Computed values

NbTi5C6 (P-3m1) was studied in r²SCAN+SOC, where its formation energy equals -1.0 eV/atom.
Fe2Ge (P63/mmc) was studied in MS1, where its electronic density of states near the Fermi level (within about 0.2 eV) equals 0.739 states/eV per atom, its spin polarization ratio near the Fermi energy equals -47.27 % and its largest on-site spin moment equals 2.401 Bohr magnetons.
CaCuBiTe3 (P21/m) was studied in PET-OMat-S (machine-learned potential), where its lowest zone-center optical phonon frequency (negative if imaginary) equals 30.07 cm^-1.
Pb3Sn2S3Se2 (R3m) was studied in r2SCAN meta-GGA (remark: doubtful: the gap is so narrow that the bands may be inverted), where its conduction-band effective mass equals 0.11 m0.
CrB-type NiB was studied in TPSS, where its formation energy equals -0.3 eV/atom. Measurements on it find a formation enthalpy of -46 kJ/mol, or -0.2384 eV/atom (quoted from thermochemical reference data).
V2Mn (I4/mmm) was studied in r²SCAN+rVV10, where its electronic density of states near the Fermi level (within about 0.2 eV) equals 0.450 states/eV per atom and its Fermi velocity averaged over the Fermi surface equals 5.185 10⁵ m/s.
PdRb2S2 (Immm) (+0.5% uniaxial strain parallel to [100]) was studied in r2SCAN meta-GGA, where its unit cell dimension a equals 3.671 Å, its cell length b equals 7.352 Å, its lattice parameter c equals 9.840 Å, its theoretical density equals 4.271 g cm⁻³, its average nearest-neighbour interatomic distance equals 2.789 Å and its shortest center-to-vertex distance in the S coordination polyhedron equals 2.394 Å.
Within r²SCAN+D3(BJ), Zn3HgMgTe5 (R3m) (remark: doubtful: it includes the strain energy of another functional's geometry) is found to have a formation energy of -0.5 eV/atom.
FeLiBr4 (I-4) was studied in HISS (remark: without LO-TO splitting), where its highest-frequency Γ mode without LO–TO splitting equals 310 cm^-1.
HfZrCO (P4/mmm) was studied in SCAN, where its electronic density of states near the Fermi level (within about 0.2 eV) equals 0.345 states/eV per atom and its Fermi velocity averaged over the Fermi surface equals 7.794 10⁵ m/s.
Al3Cu2PtZr3 (P-62m) was studied in HSE12s+SOC, where its electronic density of states near the Fermi level (within about 0.2 eV) equals 0.398 states/eV per atom.
Within GGA-PBEsol, SrBa3SSe3 (Pmmm) is found to have a hole effective mass (harmonic mean over directions) of 0.475 m0, a polycrystalline shear modulus in the Voigt-Reuss-Hill approximation of 24.78 GPa, an aggregate Young's modulus Y (VRH) of 62.33 GPa, a maximum zone-centre phonon frequency ω_max of the modelled cell of 188.8 cm^-1, an excess enthalpy over a mechanical mixture of Pmmm Ba4SSe3 and Pmmm Sr4SSe3 of 9.100 meV/atom and a ν_VRH of 0.258.